When unstrained SiO2 (C2221) is measured, the volume is 15.08 Å³/atom (diffraction). When orthorhombic tridymite (silicon dioxide) in C2221 (+1.5% uniaxial strain along [100]) is calculated with PET-OMAD-S (machine-learned potential), the volume is 16 Å³/atom. When SnTi2N2O in I4mm is calculated with MACE-MPA-0 (machine-learned potential), the volume is 12 Å³/atom. When VMo3N4 in P-3m1 (-1% biaxial strain in the (0001) plane) is calculated with PET-OMat-S (machine-learned potential), the volume is 10 Å³/atom. Measurements on unstrained Fe2TiO5 (Cmcm) find a volume of 11.32 Å³/atom (diffraction). We ran GGA-PBEsol on pseudobrookite ferric titanate (-1.5% biaxial strain in the (100) plane) and found that its volume is 11 Å³/atom. In experiments on Bi2Se3 (R-3m) at ambient pressure, the volume is 28.38 Å³/atom (diffraction). When rhombohedral Bi2Se3 in R-3m (at 3 GPa) is calculated with GFN1-xTB (tight binding), the volume is 24 Å³/atom. We ran MACE-MPA-0 (machine-learned potential) on Zn2SSe in P-4m2 and found that its volume is 22 Å³/atom. When EuZnCl4 in Pnna is calculated with PBE+U, the volume is 27 Å³/atom. We ran PET-OMAD-S (machine-learned potential) on CdHgZn2Te4 in P3m1 and found that its volume is 31 Å³/atom.